Q: What does vdW-DF2 give for the (112̄0) facet of hexagonal CsNiCl₃ (cesium nickel trichloride) (space group P6₃/mmc) (t_film = 7.1 Å)?
A: The theoretical bandgap energy is 1.2 eV.
As measured, bulk CsNiCl3 (P63/mmc) has an optical gap of 3.51 eV (powder, diffuse reflectance).

Q: What does WC give for a (110) film of HgS (mercuric sulfide) (about 12 Å thick, with selenium in place of the outermost sulfur)?
A: The conduction band minimum below the vacuum level is 4.9 eV.

Q: What does HSE06@PBE give for monoclinic In₃Al₂P₄Sb(010) surface (space group Cm) (t_film = 4.1 Å)?
A: The conduction band minimum below the vacuum level is 3.6 eV.

Task: estimate the DFT-PBE result for iron incorporated on the cobalt sublattice (FeCo) in orthorhombic CoPtSi₂ (space group Pmc2₁) (site fraction 1/8).
Answer: near-Fermi-level density of states (DOS, window half-width ≈ 0.4 eV) 0.290 states/eV per atom

Q: What does revPBE give for orthorhombic nickel germanide(010) surface (space group Pnma) (t_film = 5.2 Å) (remark: doubtful: it includes the strain energy of another functional's geometry)?
A: The surface formation energy is 1.3 J m-2.

Task: estimate the HSE06@PBE result for the (10-10) surface of wurtzite GaP (space group P63mc) (6.7 Å film).
Answer: theoretical bandgap energy 2.3 eV
Experiment gives GaP (P63mc) a band gap of 2.19 eV (nanostructure, film, 10 K, photoluminescence excitation).

Task: estimate the DFT-PBEsol result for a neutral missing silicon atom (VSi) (next to 3 Mo, 5 Si and 2 W) in orthorhombic W₂MoSi₆ (space group Fmmm) (cell size N_atoms = 27).
Answer: near-Fermi-level density of states (DOS, window half-width ≈ 0.4 eV) 0.343 states/eV per atom

Task: estimate the AM05 result for a neutral Ge interstitial in Ge3N4 (space group I-43d) (28-atom cell).
Answer: theoretical HOMO-LUMO energy gap ΔE_HL 0.000 eV